DFT results

LiSc7B8O4 (P-3m1)
functional: r²SCAN
magnetization M: 0.0 Bohr magnetons per atom

LaAuO2 (R-3m)
functional: r2SCANh
magnetization M: 0.0 Bohr magnetons per atom

Be2TeSe (Pna21), (010) surface
functional: r2SCAN+rVV10
surface formation energy: 0.6 J m-2

KAuS (Pnma)
functional: r2SCAN+rVV10
ρ: 5.06 g/cm^3
E_hull (compound itself excluded from the hull): 25 meV/atom
atomization energy per atom: 3.42 eV atom⁻¹

NdAg3As (P4/nmm)
functional: r²SCAN
remark: 4f moments left out
magnetization M: 0.0 Bohr magnetons per atom

CClF3 (R3m)
functional: BSE on r2SCAN
Cl K-edge linear dichroism: 1.02 Mb
E_CBM − E_peak for the first Cl K-edge XANES peak (BSE): 7.0 eV

Li₂GeS₃ (lithium metathiogermanate) (No. 169)
functional: r²SCAN
m*_DOS,e: 1.86 m_e
hole density-of-states effective mass: 1.91 m_e
minimum CB to CB+1 separation ΔE_min around the CBM: 0.26 eV
m*e along the lightest axis: 0.43 m_e
electron effective mass in the heaviest direction: 2.20 m_e
splitting between the spin-up and spin-down conduction band minima: 0.00 eV

PtSnO4 (P2/c)
functional: r²SCAN
average volume per atom: 11 Å³ per atom

BiNb₇ (No. 229)
functional: r²SCAN
E_form: 0.0 eV atom⁻¹

KMoO₄Tl (No. 12)
functional: HSE
theoretical bandgap energy: 4.6 eV

As₂Te₃ (arsenic(III) telluride) (No. 12)
functional: HSE06+D3
average volume per atom: 27 Å³ per atom
observed: volume = 28.47 Å³/atom (diffraction)

O₆Pt₂Ti (No. 12), temperature: 300
functional: r2SCAN+U
largest principal value of the r2SCAN+U BTE lattice thermal conductivity tensor at 300 K: 59.01 W/m-K
average κL at 300 K without isotope scattering (r2SCAN+U, phonon BTE): 31.74 W/m-K
four-phonon scattering fraction for heat-carrying modes at 300 K from the Boltzmann transport equation with r2SCAN+U: 6.0 %
mean free path at which the normalized cumulative κph reaches 0.5 at 300 K in r²SCAN+U BTE calculations: 102.7 nm
lattice thermal conductivity along the a axis at 300 K from the Boltzmann transport equation with r2SCAN+U: 22.06 W/m-K
κ_lat,b (300 K, BTE, r²SCAN+U): 59.01 W/m-K